DFT results

crystal; space group; system; method; result; measured
ordered Sn₀.₇₅Si₀.₂₅O₂; Immm, no. 71; -; mTASK; calculated lowest direct bandgap 3.366 eV; -
K₂PtF₄Cl₂; I4/mmm, no. 139; -; DFT (r2SCAN); calculated lowest direct bandgap 2.208 eV; -
ordered Cd₀.₂₅Hg₀.₇₅O; Pm, no. 6; -; DFT (r2SCAN); calculated lowest direct bandgap 1.328 eV; -
LiZrNO; P6̄m2, no. 187; -; DFT (r2SCAN); calculated lowest direct bandgap 1.977 eV; -
SiSn; Pmma; at 2 GPa; hybrid DFT (HSE06); calculated lowest direct bandgap 0.286 eV; -
KAgCdS2; P2/c; -; r2SCAN+rVV10; calculated lowest direct bandgap 2.719 eV; KAgCdS2 (alloy, P-3m1): band gap 1.92 eV (diffuse reflectance)
GaSb; R3̄m, no. 166; uniaxial strain ε = -2% along [0001]; DFT (r2SCAN); calculated lowest direct bandgap 0.531 eV; unstrained GaSb (zincblende, F-43m): band gap 0.81 eV (4 K)
akimotoite (MgSiO₃); R3̄, no. 148; uniaxial strain ε = +1.5% along [0001]; hybrid DFT (HSE06); calculated lowest direct bandgap 8.166 eV; unstrained MgSiO3 (enstatite, Pbca): band gap 8.8 eV (300 K, normal-incidence specular reflectance)
SnSi₅; I4̄m2, no. 119; at p = 1.5 GPa; DFT (r2SCAN); calculated lowest direct bandgap 0.445 eV; -
Sc₂AlN₃; C2/m, no. 12; -; hybrid DFT (HSE06); calculated lowest direct bandgap 2.421 eV; -
elpasolite Cs₂LiLaCl₆; -; -; GW (G0W0 from HSE06); calculated lowest direct bandgap 8.140 eV; -
B₂AsBi; P4̄m2, no. 115; constrained to the B₂AsSb lattice; DFT-LDA; calculated lowest direct bandgap 0.724 eV; -
CaMgRb₂I₆; Pm, no. 6; -; MVS; calculated lowest direct bandgap 3.980 eV; -
Cs₂KZrOBr₅; I4mm, no. 107; -; GW (G0W0 from HSE06); calculated lowest direct bandgap 5.913 eV; -
Rb₄HCl₂Br; P2/m, no. 10; uniaxial strain ε = +1% along [100]; evGW@r2SCAN; calculated lowest direct bandgap 7.164 eV; -
Mg₃Se₂Te; Imm2, no. 44; -; hybrid DFT (HSE06); "calculated lowest direct bandgap 2.989 eV; hole eff. mass (directional harmonic avg.) 0.706 m_0; VRH shear modulus G 16.07 GPa; Hill Young's modulus EH 43.02 GPa; Voigt-Reuss-Hill Poisson ratio ν_VRH 0.339; vL (polycrystal) 4.360 km s⁻¹"; -